Computed values

| formula | symmetry | system | theory | result | experiment |
|---|---|---|---|---|---|
| In3AlSb4 | No. 215 | - | r2SCAN+rVV10 | E_f -0.2 eV atom⁻¹ | - |
| Mg26PdSe27 | No. 225 | - | B3LYP | calculated density 4.19 g/cc; E_hull (compound itself excluded from the hull) 143 meV/atom | - |
| Co10Ge3O16 | No. 166 | - | r2SCAN+U | magnetic moment per atom 0.4 μB per atom | - |
| LaScNi2Si2 | P-3m1 | - | r²SCAN | volume 18 Å3/atom | - |
| Ag16MgZn7Si8Se32 | I-4 | (211) surface | r²SCAN | surface energy 0.4 J/m² | - |
| KLiF2 | No. 15 | - | r2SCAN+rVV10 | bulk elastic modulus 38 GPa | - |
| InWO4 | Cmmm | - | r²SCAN | modulus of rigidity 90 GPa; modulus of elasticity 238 GPa | - |
| (01-18) CuPt-ordered GaAlAs2 surface | - | - | r2SCAN+rVV10 | surface energy 0.9 J/m² | - |
| cubic Sc2O3 | Ia-3 | - | G0W0@r2SCAN | calculated electronic energy gap Eg in the G0W0 approximation 6.48 eV | band gap 6.3 eV |
| magnesium pyrovanadate (Mg2V2O7) | No. 15 | (1 1 -1) face | r²SCAN | surface energy 0.8 J/m² | - |
| In2S3 | R-3c | - | derived from HSE06, and from the study of doping limits (r2SCAN, against HSE06's band edges) | energy difference between the n-type and p-type doping limits 1.80 eV | - |
| LiSr4Ag3 | No. 25 | - | r2SCAN+rVV10 | volume 32 Å3/atom | - |